Q: What does DFT-PBEsol give for Ca1 S2 Sn1 (space group Cmmm)?
A: The ΔE_f is -1.35 eV atom⁻¹.

Q: What does GFN1-xTB (tight binding) give for ordered Ga0.75Al0.25As (space group I-42m) (+3% uniaxial strain along [100])?
A: The average volume per atom is 23.7 Å^3/atom.

Q: What does DFT-PBEsol give for Cu2 In1 O4 Sc1 (space group P-3m1) (remark: doubtful)?
A: The directional harmonic mean hole mass ⟨1/m_h*⟩⁻¹ is 2.659 mₑ.

Task: estimate the PBE+D3(BJ) result for CaLa4HgSe8 (space group I-4).
Answer: average volume per atom 26.0 Å^3/atom

Q: What does DFT (LDA) give for Si5C3Ge2 (space group Imm2)?
A: The electronic density of states near the Fermi level (within about 0.2 eV) is 0.148 states/eV per atom.

Task: estimate the HSE06@PBE result for Bi1 Sb1 Te3 (space group Pmc2_1).
Answer: calculated min. direct gap 0.714 eV

Q: What does PET-OMAD-S (machine-learned potential) give for WMoGe2Si2 (space group C2/m) (-0.75% biaxial strain in the (010) plane)?
A: The strain energy is 2.120 meV per atom and the average in-plane stress (tensile positive) is -3.282 GPa.

Task: estimate the TPSS result for C1 N2 Ta1 Zr2 (space group P3m1) (at 6 GPa).
Answer: calculated band-gap energy 0.00 eV

Task: estimate the DFT-PBEsol result for rutile (titanium dioxide) (+3.6% biaxial strain in the (001) plane, other dimensions held) (remark: without LO-TO splitting).
Answer: top zone-centre optical mode 713 1/cm
Experiment gives unstrained TiO2 (rutile, P42/mnm) a highest zone-centre phonon of 826 cm⁻¹ (Raman).

Task: estimate the TPSS result for Li1 N1 Ru1 (space group P6_3mc).
Answer: ΔE_f 0.00 eV atom⁻¹

Task: estimate the PBE0+D4 result for 2H-copper gallium oxide.
Answer: calculated band-gap energy 3.32 eV
Experiment gives CuGaO2 (phase not stated) an optical gap of 3.6 eV (direct absorption edge, at F and L points).

Task: estimate the BLYP result for alpha-magnesium.
Answer: compression modulus 32 GPa
In experiments on it, the bulk modulus is 35.6 GPa (polycrystal).

Task: estimate the DFT-r2SCAN result for Ba3 O9 Pb2 Zr1 (space group P-3m1) (remark: without LO-TO splitting).
Answer: top zone-centre optical mode 749 1/cm

Q: What does DFT-PBEsol give for Cr1 O4 Se1 (space group C2/c)?
A: The ⟨d⟩ from the Cr site to its 4 NNs is 1.974 Å.

Q: What does DFT-PBEsol give for O4 Te1 Ti1 (space group Cmmm)?
A: The calculated min. direct gap is 0.872 eV.

Q: What does DFT-PBE give for CuPt-type GaAs0.5Sb0.5 (-1.5% uniaxial strain along [0001])?
A: The average volume per atom is 27.2 Å^3/atom.

Task: estimate the PBE+D3(BJ) result for Ga1 In3 S2 Se2 (space group R3m) (-1.5% biaxial strain in the (0001) plane, other dimensions held).
Answer: electron effective mass m* 0.12 mₑ

Task: estimate the DFT-PBEsol result for Cl12 Cs4 Ge1 Zr1 (space group R-3m).
Answer: D_calc 3.418 g/cm³, mean NN distance 2.661 Å, cell parameter a 7.283 Å, unit cell dimension c 35.57 Å and ⟨d⟩ from the Zr site to its 6 NNs 2.461 Å

Q: What does revTPSS give for L12 Fe3Ga (space group Pm-3m)?
A: The magnetic moment is 1.75 μB/atom.

Task: estimate the DFT-PBEsol result for beta-dimolybdenum nitride (+2.4% biaxial strain in the (001) plane).
Answer: average volume per atom 12.1 Å^3/atom
Experimentally, unstrained Mo2N (I41/amd) has a volume of 11.76 Å³/atom (diffraction).

Q: What does DFT-r2SCAN give for ordered Mg0.75Cd0.25O (space group Pm-3m) (remark: doubtful)?
A: The directional harmonic mean hole mass ⟨1/m_h*⟩⁻¹ is 0.732 mₑ.

Q: What does HSE06@PBE give for Cd3 Se1 Te2 (space group P3m1) (-2.4% uniaxial strain along [0001])?
A: The calculated band-gap energy is 1.13 eV.

Q: What does DFT-PBE give for Bi1 Dy1 Pt1 (space group F-43m) (+0.5% biaxial strain in the (001) plane)?
A: The D_calc is 12.02 g/cm³, the mean NN distance is 2.940 Å, the minimum distance from Dy to its nearest neighbors is 2.940 Å and the maximum first-shell bond length around dysprosium is 2.940 Å.

Task: estimate the SevenNet-l3i5 (machine-learned potential) result for Fe1 Mn1 Pd6 (space group Fm-3m).
Answer: Hill-averaged shear modulus G_H 67.44 GPa, Hill Young's modulus E_H 178.7 GPa, C11 226.3 GPa, C12 141.7 GPa, C44 92.21 GPa and polycrystalline Poisson's ratio ν (Hill average) 0.325